{"compound": "CoNi2Al4", "space_group": "C2/m", "system": "(100) surface, 13.1 Å film", "method": "r²SCAN", "density of states within about 0.2 eV of the Fermi level [states/eV per atom]": 0.351}
{"compound": "Co3NiCu3", "space_group": "R3m", "method": "PBEsol", "remark": "without LO-TO splitting", "top optical phonon [cm-1]": 290}
{"compound": "rhombohedral CrF6Hg", "space_group": "R-3, no. 148", "system": "neutral Ar at an interstitial site, supercell size: 32 atoms", "method": "GAM", "net spin moment of the cell [μB]": 8, "largest spin moment on one atom [μB]": 2.129}
{"compound": "(10-10)-oriented rhombohedral FNTh surface", "space_group": "R-3m, no. 166", "system": "film thickness 3.4 Å", "lab value": "bulk FNTh (R-3m): band gap = 3.0 eV (approximate experimental value)", "method": "PBEsol", "calculated smallest direct gap [eV]": 1.135}